DFT results

With r²SCAN+D3(BJ), we obtain for C12H4I4O2S4 (space group P-1, No. 2) (3 GPa) a cell length a of 6.593 Å, a lattice parameter b of 7.047 Å, a unit-cell parameter c of 9.442 Å, a D_calc of 3.548 g cm⁻³, a ⟨dNN⟩ of 1.423 Å and a shortest S–neighbor distance in the first coordination shell of 1.712 Å. Measurements on C12H4I4O2S4 (P-1) find a = 7.1, b = 7.729, c = 9.751 Å (single crystal, 300 K, synchrotron single-crystal X-ray diffraction, on the paper's own axes).

With BEEF-vdW, we obtain for PbHgZn2Te4 (space group P3m1) a calculated Eg (direct) of 0.793 eV.

With DFT (LDA), we obtain for Ag4SiCSe6 (space group Pm, No. 6) (remark: doubtful: it relaxed to a cell whose proportions differ from the given one's by over 8%) an atomic volume of 21.8 A^3/atom.

Calculations on Ti2AlC MAX phase (space group P63/mmc) (-1% uniaxial strain along [1-100]) with SevenNet-0 (machine-learned potential) yield an E_strained − E_unstrained of 0.772 meV/atom and a σ_uniaxial (tensile > 0) of -1.744 GPa.

With PBEsol+D3(BJ), we obtain for MgSnO3 (space group R32) a hole effective mass mh* harmonically averaged over directions of 2.034 m0.

With vdW-DF3-opt2, we obtain for ordered Mg0.25Cd0.5Hg0.25S (space group I-42m, No. 121) a me* of 0.13 m0.

With MACE-MPA-0 (machine-learned potential), we obtain for Fe3CrS4 (space group P-43m, No. 215) (remark: without LO-TO splitting) a highest optical phonon frequency at Γ of 354 cm-1.

With PET-OMAD-S (machine-learned potential), we obtain for Ga3Rh4Mg (space group Cmmm, No. 65) a softest optical mode frequency at q = 0 (negative if unstable) of 122.9 cm-1.

With MACE-MPA-0 (machine-learned potential), we obtain for CoIrRe6 (space group P4/mmm, No. 123) an atomic volume of 14.4 A^3/atom.

With DFT-r2SCAN, we obtain for GaRh (space group P213, No. 198) (ε_biax = -2% in the (001) plane) an E_strained − E_unstrained of 11.27 meV/atom and an average in-plane stress (tensile positive) of -6.462 GPa.

Calculations on ZnCr (space group P4/nmm, No. 129) (lattice parameters set to CrAl values) with DFT-r2SCAN yield an electronic density of states near the Fermi level (within about 0.2 eV) of 0.685 states/eV per atom and a mean magnitude of the group velocity on the Fermi surface of 2.757 10⁵ m/s.

With HLE17, we obtain for C6H7BrO3 (space group P1, No. 1) (remark: doubtful) a hole effective mass mh* harmonically averaged over directions of 5.685 m0.

Calculations on ordered Sn0.5Ge0.5O2 (space group Cm, No. 8) with DFT-PBEsol yield a heat of formation of -1.56 eV per atom.

Calculations on Ni4Au3 (space group I4/mmm) with PET-OMat-S (machine-learned potential) yield a compression modulus of 162 GPa.

With DFT-r2SCAN, we obtain for PbCoIrMn (space group F-43m, No. 216) an elastic modulus C12 of 139.8 GPa, an elastic modulus C44 of 79.56 GPa, a highest spin magnetic moment among all atomic sites of 3.841 Bohr magnetons, a VRH Poisson's ratio of 0.352, a longitudinal sound speed in the polycrystalline material of 4.061 km/s and an aggregate shear-wave velocity VS of 1.939 km/s.

With SevenNet-l3i5 (machine-learned potential), we obtain for PtRu5CoNb5 (space group Imm2, No. 44) an atomic volume of 15.6 A^3/atom.

Calculations on ordered Ga0.2Al0.8Sb0.4As0.6 (space group I-4m2, No. 119) with PBEsol+D3(BJ) yield an atomic volume of 24.9 A^3/atom.

With HISS, we obtain for Nb3C2 (space group Cmcm, No. 63) an electronic density of states near the Fermi level (within about 0.2 eV) of 0.304 states/eV per atom.

With WC, we obtain for Au3Nb4 (space group P6/mmm, No. 191) an electronic density of states near the Fermi level (within about 0.2 eV) of 0.976 states/eV per atom.

With DFT-r2SCAN, we obtain for Ga5MgPt4 (space group Cm, No. 8) an atomic volume of 16.5 A^3/atom.

With optPBE-vdW, we obtain for AgMg2CaSi (space group I4mm, No. 107) an electronic density of states near the Fermi level (within about 0.2 eV) of 0.422 states/eV per atom.

With r²SCAN+rVV10, we obtain for Ni2V (space group I4/mmm, No. 139) a heat of formation of -0.20 eV per atom.

With DFT-r2SCAN, we obtain for BiTeSe3 (space group P21/m) (at 1 GPa) a largest Se–ligand distance in the first coordination shell of 3.294 Å and a volume strain εV of -4.034 %.

Calculations on Kr (space group Im-3m) (at 1.5 GPa) with HSE06+D3 yield a cell length a of 4.330 Å, a D_calc of 3.429 g cm⁻³, a ⟨dNN⟩ of 3.750 Å and an average Kr-site bond length (8 nearest neighbors) of 3.750 Å. Experimentally, Kr (solid, Fm-3m) at ambient pressure has a density of 3.09 g/cm³ (solid, cryogenic).

Calculations on TaPbNO2 (space group P4/mmm, No. 123) with DFT-PBEsol (remark: without LO-TO splitting) yield a highest optical phonon frequency at Γ of 577 cm-1.

Calculations on InTiPt6 (space group P4/mmm) with PET-MAD-S 1.6 (machine-learned potential) yield an elastic modulus C44 of 83.55 GPa, a VRH Poisson's ratio of 0.310, a longitudinal sound speed in the polycrystalline material of 4.006 km/s, an aggregate shear-wave velocity VS of 2.100 km/s and a ΘD (elastic) of 279.5 K.

Calculations on RuYH6 (space group C2/m, No. 12) with DFT-PBEsol yield an atomic volume of 7.6 A^3/atom.

Calculations on Pt2TiSSe5 (space group P3m1, No. 156) with SCAN (remark: doubtful: it includes the strain energy of another functional's geometry) yield a heat of formation of -0.76 eV per atom.

Calculations on TiO2-II (space group Pbcn) with Buckingham (force field) yield a compression modulus of 226 GPa. In experiments on it, the bulk modulus is 258 GPa (powder).

With DFT-r2SCAN, we obtain for RuPt4NiAl4 (space group Amm2) a magnetization M of 0.06 Bohr magnetons per atom.

Calculations on KZnP (space group P-6m2) (on the lattice of RbZnP) with DFT-PBEsol yield an elastic modulus C33 of 42.86 GPa, an elastic modulus C44 of 9.76 GPa, a VRH Poisson's ratio of 0.217, a longitudinal sound speed in the polycrystalline material of 4.555 km/s, an aggregate shear-wave velocity VS of 2.737 km/s and a ΘD (elastic) of 306.3 K.

With PET-OMat-S (machine-learned potential), we obtain for NaRuFeP2 (space group I-4m2) a Hill-averaged shear modulus GH of 62.94 GPa, a VRH-averaged elastic modulus E of 151.2 GPa, an elastic modulus C11 of 214.7 GPa, an elastic modulus C12 of 87.12 GPa, an elastic modulus C13 of 37.48 GPa and an elastic modulus C33 of 92.23 GPa.